First-principles data

| compound | space group | system | experiment | functional | remark | result |
|---|---|---|---|---|---|---|
| UAs2 | P4/nmm | - | volume 21.15 Å³/atom (diffraction) | r²SCAN0 | - | cell volume per atom 22 Å3/atom |
| fluorite CdF2 | Fm-3m | - | zone-centre TO phonon 202 cm⁻¹ (fluorite, single crystal, 295 K) | vdW-DF3-opt2 | - | ωTO(Γ) 216 cm^-1 |
| chromium(III) chloride (CrCl3) | C2/m | - | CrCl3 (R-3): ordered moment 2.86 μB (single crystal, for Cr, 5.5 K, single-crystal neutron diffraction) | r²SCAN+D3 | D3 may have made this false | spin contribution to the Cr magnetic moment 2.70 μB |
| YLF (LiYF4) | I4_1/a | - | bulk modulus 81 GPa | HSE06+D3 | - | bulk modulus 90 GPa |
| trirutile nickel tantalate | - | - | a = 4.7, c = 9.1 Å (trirutile) | r²SCAN+rVV10 | - | unit-cell edge length a 4.712 Å; c-axis length 9.071 Å |
| RuGa2 | Fddd | - | formation enthalpy -123 kJ/mol, or -0.4249 eV/atom (powder, high-temperature direct synthesis calorimetry) | PET-OMat (a learned potential that was trained on PBE), at its own relaxed structure and not DFT's | - | E_f -0.3 eV atom⁻¹ |
| rhombohedral cesium germanium iodide | - | - | band gap 1.6 eV | DFT-HSE06 | - | calculated lowest direct bandgap 1.46 eV |
| paraelectric antimony sulfoiodide | - | at the r2SCAN+rVV10 geometry | SbSI (phase not stated): electronic permittivity 10 (along c, 295 K) | DFT-PBEsol | on the structure from r²SCAN+rVV10 | electronic contribution to the dielectric constant 10.3 |
| Pt | Fm-3m | - | longitudinal speed of sound 3.96 km/s (298 K), transverse speed of sound 1.67 km/s (polycrystal, 293 K), Debye temperature 240 K (low-temperature value) | LAK | - | longitudinal sound velocity 3.89 km s⁻¹; S-wave velocity VS 1.89 km s⁻¹; T_Debye 250 K |
| HoRh | Pm-3m | - | - | HSE06+D3 | 4f moments left out | spin contribution to the Rh magnetic moment 0.00 μB |
| BaV6O11 | P6_3/mmc | - | - | DFT-PBE | - | magnetic moment 0.6 μB/atom |
| Ba3Bi2TeO9 | P-3c1 | - | - | DFT-r2SCAN | - | E_f -2.1 eV atom⁻¹ |